Simulation summary

Ge2SeTe (Pmc21), sheet, 3 layers | DFT (LDA) (remark: doubtful: the cells may differ in a second way, such as a distortion that only some of them made, so their differences needn't come from the stated change) | calculated smallest direct gap 0.394 eV
α-calcium fluoride, (111) surface plane, 15.7 Å thick film | DFT-PBEsol | calculated smallest direct gap 7.077 eV [observed: bulk CaF2 (Fm-3m): smallest direct gap 12.1 eV (far-UV reflectance)]
monoclinic lithium carbonate, (001) surface plane, 11.5 Å thick film | PBE0@PBE | calculated smallest direct gap 7.665 eV [observed: bulk Li2CO3 (C2/c): optical gap 7.5 eV (roughly, between 7.1 and 7.6 eV by the onset's assumed shape, at 295 K, by reflection electron energy loss spectroscopy)]
KCl (potassium chloride), (001)-oriented film, ≈12 Å thick, K → Na substitution at the outermost K sites | DFT-HSE06 | calculated smallest direct gap 5.973 eV
lautite (CuAsS) (Pnma), (010) surface, 5.7 Å film | DFT-PBE | calculated smallest direct gap 0.938 eV
GeSiO4 (C2221), (110) surface, 15.0 Å film | DFT-PBEsol | calculated smallest direct gap 4.251 eV
CuTe2Br (P2_1/c), (010) surface plane, 4.8 Å thick film | BLYP+D3(BJ) (remark: doubtful: the gap is so narrow that the bands may be crossed or inverted) | calculated smallest direct gap 0.149 eV [observed: bulk CuTe2Br (P21/c): optical gap 1.2 eV (single crystal, 298 K, spectral reflectance)]
rutile (titanium dioxide), (001) surface plane, 4.4 Å thick film | GLLB-SC | calculated smallest direct gap 3.257 eV [observed: bulk TiO2 (rutile, P42/mnm): smallest direct gap 3.2 eV]